Ca1 Fe1 Ir1 P2 (I4̄m2, No. 119), phosphorus-site sulfur, 1 of 10 replaced by optPBE-vdW (remark: doubtful: it includes the strain energy of another functional's geometry) → substitution energy 0.39 eV
MgNi4Zn (F-43m), In substituting for Zn, 1 in 4 by HSE12s → density of states within about 0.4 eV of the Fermi level 0.580 states/eV per atom
PdGaAl (I4mm), (100) surface, 8.3 Å film by HSE06 hybrid DFT → calculated band gap 0.00 eV
Ca4PtBiO (I4mm), neutral Bi vacancy, 35-atom cell by r2SCAN meta-GGA → density of states within about 0.4 eV of the Fermi level 0.345 states/eV per atom
CdZnIn4O8 (C2/m), neutral Zn interstitial, 28-atom cell by HSE06 hybrid DFT → calculated widest gap near the Fermi level 0.976 eV, calculated gap between filled and empty levels 0.000 eV
ordered In₀.₅Ga₀.₅As₀.₅Sb₀.₅(112̄0) (P3m1, No. 156), 4.3 Å thick by HSE06 hybrid DFT → electron affinity 3.45 eV
B2 Nb3 Ru5 (P4/mbm, No. 127), neutral vacancy on the niobium sublattice (8-fold site), 40 atoms per supercell by r2SCAN meta-GGA → mean outward shift of the defect site's first shell of neighbours -0.046 Å, largest shift of a host atom 0.138 Å
Ir1 Ni5 (Cm, No. 8) by r2SCAN meta-GGA → longitudinal speed of sound in a polycrystal 5.444 km/s, transverse speed of sound in a polycrystal 2.737 km/s, elastic Debye temperature 407.1 K
UPS (P4/nmm), neutral S-on-P antisite, 24-atom cell by HISS → net spin moment of the cell 18.56 μB, largest spin moment on one atom 2.135 μB
Hf4Zr4CN7 (Cm), neutral O interstitial, 48-atom cell by DFT (PBEsol) → density of states within about 0.4 eV of the Fermi level 0.273 states/eV per atom
orthorhombic magnesium silicon nitride (Pna2₁, No. 33), magnesium-site sodium, 1 of 8 replaced by v2-sregTM → net spin moment of the cell 1.001 μB, largest spin moment on one atom 0.238 μB
Al1 P3 Si1 (Pnma, No. 62) by HSE06 hybrid DFT → volume 17.6 Å³/atom; vs lab value: volume = 17.61 Å³/atom (diffraction)
Sc3In2Al (P4/mmm), neutral Sc-on-In antisite, 24-atom cell by DFT (PBEsol) → density of states within about 0.4 eV of the Fermi level 0.875 states/eV per atom
Pd5 Pt3 Te12 (Pm, No. 6) by OFR2 (remark: doubtful: it includes the strain energy of another functional's geometry) → formation energy -0.36 eV/atom
Ag1 Cs1 Se3 U1(110) (Cmcm, No. 63), 12.1 Å thick by DFT-LDA (remark: doubtful: it includes the strain energy of another functional's geometry) → surface energy 0.62 J/m2
Al1 Pd3 Sc2(101̄0) (P3̄m1, No. 164), 11.7 Å thick by r2SCAN meta-GGA → density of states within about 0.2 eV of the Fermi level 0.606 states/eV per atom